Simulation summary

At the rev-vdW-DF2 level, pyrite-type PtSb2 (Pa-3) shows a mean atomic volume of 23.9 Å³/atom. In experiments on PtSb2 (Pa-3), the volume is 22.28 Å³/atom (diffraction).
At the PET-OMAD-S (machine-learned potential) level, In4Al2N5P (Cm) ((001) in-plane biaxial strain of +2.4%) shows a mean atomic volume of 15.5 Å³/atom.
At the PBE+D3(BJ) level, TaMoP2Cl2 (P-6m2) (at a pressure of 1 GPa) shows a lattice parameter a of 3.076 Å, a c lattice constant of 12.47 Å, a crystal density of 6.657 g/cc, an average nearest-neighbor distance ⟨dNN⟩ of 2.485 Å, a smallest first-neighbour distance of phosphorus of 2.454 Å and a longest P bond length in the first coordination shell of 2.454 Å.
According to PBE+D4, tolbachite (cupric chloride) (C2/m) has a mean atomic volume of 21.6 Å³/atom. As measured, it has a volume of 21.92 Å³/atom (diffraction).
According to PBE+D3(BJ), NbWSe4 (P-6m2) ((0001) plane strained biaxially by +3.6%, remaining dimensions unchanged) has a DOS within ~0.2 eV of EF of 0.492 states/eV per atom, a strain energy Es of 32.67 meV atom⁻¹ and a ⟨σ∥⟩ (tension positive) of 6.814 GPa.
According to MACE-MPA-0 (machine-learned potential), Ba2TaRuO6 (P4/mmm) (-3% strain applied along the [100] axis) has a mean atomic volume of 13.9 Å³/atom.
At the LDA level, Sc2ZrN2S2 (P-6m2) shows a calculated Eg (direct) of 0.649 eV.
According to Stillinger-Weber (force field), HgZn3S2Se2 (Cm) (-0.75% uniaxial strain along [100]) has a strain energy Es of 0.328 meV atom⁻¹ and a uniaxial stress (+ tensile, − compressive) of -0.625 GPa.
At the PBE+D3(BJ) level, ZrSnSe4 (P2/m) ((100) in-plane biaxial strain of +3%) (remark: doubtful: the k-mesh, or the interpolation on it, may be too coarse) shows a DOS within ~0.2 eV of EF of 0.235 states/eV per atom.
According to r2SCAN, RuCo3NiSi10 (Cm) (-1% strain applied along the [010] axis) has a DOS within ~0.4 eV of EF of 0.323 states/eV per atom, a strain energy Es of 0.616 meV atom⁻¹ and a uniaxial stress (+ tensile, − compressive) of -1.598 GPa.
At the EAM (force field) level, MoSi2-type Au2Al (at a pressure of 8 GPa) (remark: without LO-TO splitting) shows a top zone-centre optical mode of 249 cm-1.
At the SevenNet-0 (machine-learned potential) level, TiSiO4 (P2) shows a lowest ω_opt(Γ) (< 0 if imaginary) of -97.67 cm-1.
According to PBEsol, germanium monosulfide (Fm-3m) (in the unit cell of GeSe) has an average nearest-neighbor distance ⟨dNN⟩ of 2.781 Å and an average nearest-neighbor distance at the 6-coordinate S site of 2.781 Å.
According to r2SCAN, Ac2ZnSn (Fm-3m) (+0.5% biaxial strain in the (001) plane) has a crystal density of 8.145 g/cc, an average nearest-neighbor distance ⟨dNN⟩ of 3.483 Å, a smallest first-neighbour distance of tin of 3.483 Å, a longest Sn bond length in the first coordination shell of 3.483 Å and a perpendicular strain ε⊥ along the (001) normal of -0.619 %.
At the WC level, SnSi4C5 (P3m1) (remark: doubtful: it includes the strain energy of another functional's geometry) shows a ΔEf of 0.04 eV per atom.
According to PBE, Li2Ni3SbO8 (R-3m) ((0001) in-plane biaxial strain of +1.5%) has a calculated energy band gap of 0.00 eV.
At the SevenNet-0 (machine-learned potential) level, dhcp aluminum (P6_3/mmc) shows a mean atomic volume of 16.5 Å³/atom. Experimentally, Al (Fm-3m) has a volume of 16.60 Å³/atom (diffraction).
At the PET-OMAD-S (machine-learned potential) level, InGaAsSb (Pmm2) shows a VRH shear modulus G of 24.70 GPa, a VRH Young's modulus of 63.60 GPa, a Poisson's ratio (Hill) of 0.287, a HV (empirical estimate) of 3.730 GPa, a polycrystalline P-wave velocity of 3.852 km/s and a shear sound speed (polycrystalline) of 2.104 km/s.
At the PBE level, beta-manganese dioxide (P4_2/mnm) ((100) plane strained biaxially by -1.5%, remaining dimensions unchanged) shows a magnetic moment of 0.00 μB per atom.
At the PBE+D3(BJ)+SOC level, zincblende indium(III) antimonide (F-43m) (at a pressure of 8 GPa) (remark: without LO-TO splitting) shows a top zone-centre optical mode of 208 cm-1. Experiment gives InSb (zincblende, F-43m) at ambient pressure a highest zone-centre phonon of 179.6 cm⁻¹ (300 K, polarized micro-Raman).
According to PBE, Ga4PAs3 (I-42m) ((001) in-plane biaxial strain of -1.5%) has a lattice parameter a of 5.600 Å, a c lattice constant of 11.51 Å, a crystal density of 4.918 g/cc, an average nearest-neighbor distance ⟨dNN⟩ of 2.418 Å, a smallest first-neighbour distance of phosphorus of 2.388 Å and a longest P bond length in the first coordination shell of 2.388 Å.
At the PBEsol level, silicon dicarbide (P-3m1) ((0001) in-plane biaxial strain of +0.5%) (remark: without LO-TO splitting) shows a top zone-centre optical mode of 1162 cm-1.
According to PET-OMat-S+D3(BJ) (machine-learned potential), In3GaSe3S (P3m1) ((0001) in-plane biaxial strain of -1.2%) has a lowest ω_opt(Γ) (< 0 if imaginary) of 18.77 cm-1.
According to rev-vdW-DF2, Mn2AsCl (P4mm) (remark: not the ground state) has a calculated energy band gap of 0.00 eV.
According to PBEsol, tetragonal rutile vanadium dioxide (remark: doubtful) has a DOS within ~0.2 eV of EF of 0.506 states/eV per atom and a largest local magnetic moment (spin contribution) of 0.800 μ_B.
According to PBEsol, Cd3MgS3Se (R3m) has a crystal density of 4.449 g/cc, an average nearest-neighbor distance ⟨dNN⟩ of 2.496 Å, a lattice parameter a of 8.271 Å, a c lattice constant of 10.14 Å and an average nearest-neighbor distance at the 4-coordinate Mg site of 2.481 Å.
At the PBEsol level, a two-dimensional (2D) nanosheet of SnSb2S2Te2 (in-plane strain: -1%, biaxial) shows a strain energy Es of 1.492 meV atom⁻¹ and a mean in-plane 2D stress (positive = tensile) of -1.119 N/m.
According to PBE, bismuth scandate (P3m1) (in the unit cell of LuScO3) has a B0 of 224 GPa.
According to PET-OMat-S (machine-learned potential), InGaAlN3 (P3m1) ((0001) in-plane biaxial strain of +1.5%) has a mean atomic volume of 13.0 Å³/atom.
At the PET-OMat-S (machine-learned potential) level, LuBa2Cu3O6 (P4/mmm) ((110) in-plane biaxial strain of -1%) shows a mean atomic volume of 14.8 Å³/atom. When unstrained LuBa2Cu3O6 (P4/mmm) is measured, the volume is 14.55 Å³/atom (diffraction).
According to AM05, ZrZn3 (Pm-3m) has a lowest ω_opt(Γ) (< 0 if imaginary) of 77.27 cm-1.
According to PBEsol, NdMo6Te8 (R-3) (on the lattice of NdMo6Se8) has an average nearest-neighbor distance ⟨dNN⟩ of 2.601 Å and an average distance from the Te site to its first coordination shell of 2.674 Å.